With GFN1-xTB (tight binding), we obtain for ordered In₀.₅Ga₀.₅P₀.₇₅As₀.₂₅ (R3m, rhombohedral) (under uniaxial strain of +3% in the [0001] direction) a total energy per atom referenced to zero strain of 7.128 meV atom⁻¹ and a uniaxial tensile stress (negative in compression) of 3.155 GPa.

Calculations on Pt₇NiGe₂Si₆ (Pm, monoclinic) (under uniaxial strain of +0.8% in the [100] direction) with DFT (LDA) yield a DOS within ~0.4 eV of EF of 0.266 states/eV per atom, a total energy per atom referenced to zero strain of 0.631 meV atom⁻¹ and a uniaxial tensile stress (negative in compression) of 1.639 GPa.

In experiments on CoMnO3 (R-3), the saturation moment per atom is 0.144 μB (ilmenite, extrapolated to 0 K and infinite field). With DFT-PBEsol, we obtain for ilmenite CoMnO₃ a magnetic moment per atom of 0.00 μ_B/atom.

With MACE-MPA-0 (machine-learned potential), we obtain for VTaNbC₃ (P3m1, trigonal) a B0 of 317 GPa.

With DFT-PBE, we obtain for ordered TaSi₀.₅Ge₀.₅ (Immm, orthorhombic) a DOS within ~0.2 eV of EF of 0.475 states/eV per atom and a mean magnitude of the group velocity on the Fermi surface of 6.628 10⁵ m/s.

Calculations on TaNb₂CN₂ (P6̄m2, hexagonal) with MACE-MPA-0 (machine-learned potential) yield a cell volume per atom of 11.1 Å3/atom.

Experiment gives HfO2 (P21/c) a smallest direct gap of 5.61 eV (monoclinic, powder, 300 K, diffuse reflectance). Calculations on monoclinic HfO₂ with DFT (LDA) yield a calculated direct gap Eg,dir of 3.925 eV.

Measurements on Cu2ZnSnSe4 (tetragonal, I-4) find a = 5.688, c = 11.347 Å (single crystal, grown by Bridgman method). Measurements on unstrained Cu2ZnSnSe4 (tetragonal, I-4) find a density of 5.62 g/cm³ (experimental). Calculations on kesterite Cu2ZnSnSe4 (I-4) (+1.2% biaxial strain in the (001) plane) with DFT-PBEsol yield a unit-cell parameter a of 5.734 Å, a unit cell dimension c of 11.15 Å, a theoretical density of 5.680 g/cm^3, a mean NN distance of 2.430 Å, a shortest bond length from Sn to its first coordination sphere of 2.594 Å and a d_max from Sn to its first coordination shell of 2.594 Å.

Calculations on a sheet of PdBr2 (on the lattice of NiBr2) with DFT-PBE yield a DOS within ~0.2 eV of EF of 1.968 states/eV per atom.

Calculations on ordered Si₀.₆₂₅Ge₀.₃₇₅ (P4̄3m, cubic) (under biaxial strain of -1.2% in the (111) plane) with MACE-MPA-0 (machine-learned potential) yield a total energy per atom referenced to zero strain of 3.431 meV atom⁻¹ and a half-trace of the in-plane stress tensor (compression negative) of -2.185 GPa.

Calculations on CaTiMoO₆ (P312, trigonal) (under uniaxial strain of -1% in the [0001] direction) with PET-MAD-S 1.6 (machine-learned potential) yield a cell volume per atom of 12.5 Å3/atom.

When Ta3AlC2 (P63/mmc) is measured, the volume is 13.32 Å³/atom (293 K, diffraction). Calculations on Ta3AlC2 (P63/mmc) with SevenNet-0 (machine-learned potential) yield a cell volume per atom of 13.4 Å3/atom.

Experiment gives unstrained GaS (hexagonal (lamellar), P63/mmc) a density of 3.86 g/cm³. Experiment gives unstrained GaS (α, hexagonal, P63/mmc) a = 3.59, c = 15.44 Å. Calculations on beta-GaS (under biaxial strain of +4.5% in the (0001) plane) with PBE+D3(BJ) yield a unit-cell parameter a of 3.748 Å, a unit cell dimension c of 15.03 Å, a theoretical density of 3.697 g/cm^3, a mean NN distance of 2.388 Å, a shortest bond length from Ga to its first coordination sphere of 2.388 Å and a d_max from Ga to its first coordination shell of 2.454 Å.

With rVV10, we obtain for ordered PbZr₀.₅Ti₀.₅O₃ (Pmm2, orthorhombic) (remark: doubtful) a me* of 0.52 m0.

With DFT-PBEsol, we obtain for TiCo (P6̄m2, hexagonal) a unit-cell parameter a of 2.828 Å, a unit cell dimension c of 3.756 Å, a theoretical density of 6.817 g/cm^3 and a mean NN distance of 2.489 Å.

Experiment gives SnSSe (alloy, P-3m1) a band gap of 1.59 eV (nanostructure, diffuse reflectance). Calculations on SnSSe (C2/m) with PBE+D3(BJ) (remark: doubtful: the k-points may have missed a band edge, or a crossing of bands) yield a calculated energy gap of 0.71 eV.

With PBE0@PBE, we obtain for ordered GaTe₀.₇₅Se₀.₂₅ (P3̄m1, trigonal) (P3̄m1 site ordering, fraction of unlike pairs = 0%) a calculated energy gap of 1.61 eV.

With DFT-PBE, we obtain for ordered Ga₀.₂Al₀.₈P (I4̄m2, tetragonal) a unit-cell parameter a of 3.896 Å, a unit cell dimension c of 27.49 Å, a theoretical density of 2.646 g/cm^3, a mean NN distance of 2.383 Å, a shortest bond length from Al to its first coordination sphere of 2.380 Å and a d_max from Al to its first coordination shell of 2.384 Å.

Calculations on a 2D slab of CdI₂ (in-plane strain: -1.5%, biaxial) with PBEsol+D3 yield a total energy per atom referenced to zero strain of 3.229 meV atom⁻¹ and an average in-plane stress σ2D (+ tensile, − compressive) of -0.714 N/m.

With vdW-DF, we obtain for TiIr₃O₈ (C2/m, monoclinic) (at a pressure of 5 GPa) a cell volume per atom of 11.0 Å3/atom.

Calculations on H₂SeO₃ (P1, triclinic) (at a pressure of 2 GPa) with r²SCAN+D3(BJ) yield a d_max from O to its first coordination shell of 1.715 Å and a (V − V0)/V0 of -7.712 %.

Calculations on ordered In₀.₅Al₀.₅Sb (Pmn2₁, orthorhombic) with DFT-PBEsol yield a cell volume per atom of 31.8 Å3/atom.

Calculations on PbCaTi2O6 (P4/mmm) (at 4.5 GPa) with PET-OMat-S (machine-learned potential) yield a cell volume per atom of 11.8 Å3/atom.

Calculations on SnSi₂O₆ (C2/c, monoclinic) (under biaxial strain of -1% in the (100) plane) with rigid-ion Morse (force field) yield a cell volume per atom of 12.1 Å3/atom.

Calculations on VFeN₂ (P4̄m2, tetragonal) with DFT-r2SCAN yield a magnetic moment per atom of 0.77 μ_B/atom.

Calculations on ScAl3N4 (Pm-3m) (at 4 GPa) with GW (G0W0@PBE) yield a calculated direct gap Eg,dir of 3.554 eV.

Calculations on NaFeSn₂O₆ (C2/c, monoclinic) (under biaxial strain of +0.8% in the (001) plane) with optB88-vdW (remark: not the ground state) yield a magnetic moment per atom of 0.50 μ_B/atom.

With WC, we obtain for C15 CaPt₂ (Fd3̄m, cubic) a DOS within ~0.2 eV of EF of 0.716 states/eV per atom.

Calculations on ordered Sc₀.₅Ga₀.₅N (R3̄m, rhombohedral) (under biaxial strain of +1% in the (101̄0) plane) with DFT-PBE (remark: without LO-TO splitting) yield a top zone-centre optical mode of 612 cm-1.

Calculations on ordered Mg₀.₅Hg₀.₅S (R3m, rhombohedral) (under biaxial strain of -1.2% in the (0001) plane) with DFT-PBEsol yield a calculated energy gap of 0.69 eV.

With rSCAN, we obtain for Zn₂In₂O₅ (P6₃/mmc, hexagonal) a calculated direct gap Eg,dir of 1.146 eV.

Calculations on NbP (I4₁md, tetragonal) (under uniaxial strain of -1.5% in the [001] direction) with optB88-vdW yield a total energy per atom referenced to zero strain of 2.272 meV atom⁻¹ and a uniaxial tensile stress (negative in compression) of -2.622 GPa.